With hybrid DFT (HSE06), we obtain for Li3PSe4 (space group I-42m) a volume of 23.0 Å³/atom.
Calculations on In2GaAlP4 (space group Pm) (-3% uniaxial strain along [010]) with DFT (LDA) yield a volume of 22.0 Å³/atom.
With hybrid DFT (HSE06), we obtain for RuGe2 (space group Pnnm) a volume of 16.4 Å³/atom.
In the lab, unstrained BeO (P42/mnm) shows a volume of 6.97 Å³/atom (diffraction). Calculations on BeO (space group P42/mnm) (+1.2% biaxial strain in the (001) plane) with r2SCAN+rVV10 yield a volume of 7.2 Å³/atom.
Calculations on TaZr2MoP4 (space group Pmm2) with OFR2 yield a volume of 16.7 Å³/atom.
Calculations on Zn2SeTe (space group R-3m) with PET-MAD-S 1.6 (machine-learned potential) yield a volume of 21.1 Å³/atom.
With DFT (r2SCAN), we obtain for Na3Ag3SbAs (space group R3m) a volume of 24.6 Å³/atom.
With PBEsol+D3(BJ), we obtain for Rb2SeCl4IBr (space group I4mm) (+2.4% biaxial strain parallel to (110)) a volume of 29.0 Å³/atom.
With PET-MAD-S 1.6 (machine-learned potential), we obtain for HfTi2Al4 (space group I4/mmm) a volume of 16.9 Å³/atom.
Calculations on Bi3SbSe3Te3 (space group R3m) with rVV10 yield a volume of 32.4 Å³/atom.
Calculations on In2AlP2Bi (space group P-3m1) with DFT (r2SCAN) yield a volume of 22.3 Å³/atom.
Calculations on TlCu3O2 (space group P2) with DFT (PBEsol) yield a volume of 15.7 Å³/atom.